Computed values

With GGA-PBEsol, we obtain for CsSnFBr₂ (P2₁/m) a one-third of the trace of the high-frequency dielectric tensor of 4.080 and a polarization-averaged long-wavelength refractive index of 2.020.
Calculations on LiNaAg₂I₄ (I-42m) with r²SCAN yield a one-third of the trace of the high-frequency dielectric tensor of 3.562, a polarization-averaged long-wavelength refractive index of 1.887 and a birefringence Δn (n_e − n_o) of -0.058.
With r²SCAN+D4, we obtain for ZnAlInO₄ (Imma) a one-third of the trace of the high-frequency dielectric tensor of 3.716 and a polarization-averaged long-wavelength refractive index of 1.928.
Calculations on Au2ZnSiS4 (Pmn21) with GGA-PBEsol yield a one-third of the trace of the high-frequency dielectric tensor of 8.498 and a polarization-averaged long-wavelength refractive index of 2.915.
With SOGGA11, we obtain for Y2Si2O7 (P21/m) a one-third of the trace of the high-frequency dielectric tensor of 3.120 and a polarization-averaged long-wavelength refractive index of 1.766. When Y2Si2O7 (phase not stated) is measured, the refractive index is 1.731 (at 589 nm, least principal value).
With BLYP, we obtain for KNaNb₂O₆ (R3m) a one-third of the trace of the high-frequency dielectric tensor of 5.279, a polarization-averaged long-wavelength refractive index of 2.298 and a birefringence Δn (n_e − n_o) of -0.111. Experiment gives KNaNb2O6 (alloy, Amm2) an electronic permittivity of 4.8 (99% dense, 295 K, oscillator fit to infrared reflectivity and THz spectra). Experiment gives Na0.5K0.5NbO3 (alloy, Amm2) a refractive index of 2.23 (film, at 670 nm, along c, 298 K, approximate value, waveguide refractometry).
With r²SCAN+D3(BJ), we obtain for Sr₂K₂AsPO₈ (Amm2) (on the lattice of Sr2Ag2AsPO8) a one-third of the trace of the high-frequency dielectric tensor of 2.723 and a polarization-averaged long-wavelength refractive index of 1.650.
Calculations on CsMg₄As₃ (P4/mmm) with GGA-PBEsol (remark: doubtful) yield a one-third of the trace of the high-frequency dielectric tensor of 7.687 and a polarization-averaged long-wavelength refractive index of 2.772.
Calculations on HgTl₂Cl₂ (I4/mmm) with GGA-PBEsol yield a one-third of the trace of the high-frequency dielectric tensor of 4.649 and a polarization-averaged long-wavelength refractive index of 2.156.
Calculations on GaAl4BAs6 (Cm) (on the lattice of GaAl4BP6) with GGA-PBEsol (remark: doubtful) yield a one-third of the trace of the high-frequency dielectric tensor of 10.52 and a polarization-averaged long-wavelength refractive index of 3.243.
Calculations on Au3TaSSe3 (R3m) with r²SCAN+D3(BJ)-ATM (remark: doubtful) yield a one-third of the trace of the high-frequency dielectric tensor of 7.403 and a polarization-averaged long-wavelength refractive index of 2.721.
Calculations on AgAl₃As₂Te₂ (P-4m2) (+0.8% biaxial strain in the (100) plane) with r²SCAN+D3(BJ) (remark: doubtful) yield a one-third of the trace of the high-frequency dielectric tensor of 8.024 and a polarization-averaged long-wavelength refractive index of 2.833.
Calculations on NaKPdC2 (P3m1) with LDA (remark: doubtful) yield a one-third of the trace of the high-frequency dielectric tensor of 6.585 and a polarization-averaged long-wavelength refractive index of 2.566.
Calculations on ordered AlP₀.₅Sb₀.₅ (Pmc2₁) (+2.4% uniaxial strain along [001]) with GGA-PBEsol (remark: doubtful) yield a one-third of the trace of the high-frequency dielectric tensor of 10.53 and a polarization-averaged long-wavelength refractive index of 3.245.
With r²SCAN, we obtain for Li2PtO3 (C2/m) a one-third of the trace of the high-frequency dielectric tensor of 5.042 and a polarization-averaged long-wavelength refractive index of 2.245.
With LDA, we obtain for InGaMo₂O₈ (P-3m1) a one-third of the trace of the high-frequency dielectric tensor of 3.743, a polarization-averaged long-wavelength refractive index of 1.935 and a birefringence Δn (n_e − n_o) of -0.102.